With HSE06, we obtain for CaCO3 (calcium carbonate) (space group Ama2, #40) an atomic volume of 12.6 Å³/atom. As measured, CaCO3 (Ama2) has a volume of 12.22 Å³/atom (diffraction).
With rVV10, we obtain for SbBr3 (antimony(III) bromide) (space group P-1, #2) a calculated lowest direct band-gap energy E_dir of 2.043 eV.
Calculations on Au5Se (gold selenide) (space group P-62m, #189) with r²SCAN yield a ρ of 16.22 g cm⁻³, an average nearest-neighbour interatomic distance of 2.918 Å, an a-axis lattice constant of 5.112 Å, a c-axis length of 4.810 Å and a mean Au-site bond distance (CN = 12) of 2.947 Å.
Calculations on Hg4SSe3 (space group Pmmm) with LDA (remark: doubtful: it includes the strain energy of another functional's geometry) yield a formation energy per atom of -0.15 eV per atom.
With PBEsol+D3(BJ), we obtain for Mg2Hg5Te7 (magnesium mercury telluride) (space group R3m, #160) (remark: doubtful: it includes the strain energy of another functional's geometry) a formation energy per atom of -0.23 eV per atom.
With HSE06, we obtain for BaMgAl3 intermetallic (space group I-4m2, #119) (under uniaxial strain of -1% in the [100] direction) a DOS near E_F (about ±0.2 eV) of 0.279 states/eV per atom, an energy difference ΔE with respect to the unstrained lattice of 0.563 meV/atom and a σ_uniaxial (tensile > 0) of -0.777 GPa.
With HSE06, we obtain for Sr2CuO3 (space group Immm) (+2% biaxial strain in the (010) plane, other dimensions held) a DOS near E_F (about ±0.2 eV) of 0.091 states/eV per atom, an energy difference ΔE with respect to the unstrained lattice of 8.194 meV/atom and a ⟨σ_∥⟩ (tension positive) of 4.301 GPa.
With PET-OMat-S (machine-learned potential), we obtain for MnPt5 intermetallic (space group Cmmm, #65) ((010) biaxial strain, ε = +1%) a wavenumber of the lowest-lying optical phonon at the Brillouin zone centre (negative if imaginary) of 90.04 cm-1.
Calculations on MoS3 (molybdenum trisulphide) (space group Imma, #74) (+2% equibiaxial strain in (001), other strain components zero) with PBEsol (remark: without LO-TO splitting) yield a highest Γ-point phonon frequency of 448 cm-1.
With PBEsol+DMFT, we obtain for La2TiNbGe2 (lanthanum titanium niobium germanide) (space group P-4m2, #115) ((001) biaxial strain, ε = -1%) a maximum PM-phase persistent d-shell moment of 0.200 μ_B, a maximum instantaneous local moment of a d shell of 1.757 μ_B and a ratio of the quasiparticle effective mass to the band mass of 1.069.
With PBEsol, we obtain for BaMg6Al2 (space group P4/mmm) a calculated E_g of 0.00 eV.
Calculations on BiCrO3 (bismuth chromite) (space group R-3c, #167) with PBEsol (remark: not the ground state) yield a hole conductivity effective mass (directional harmonic mean) of 3.041 m₀ and a largest on-site spin moment of 2.301 μ_B. Measurements on BiCrO3 (monoclinic distorted perovskite, C2/c) find an ordered moment of 2.55 μB (powder, for Cr, neutron diffraction).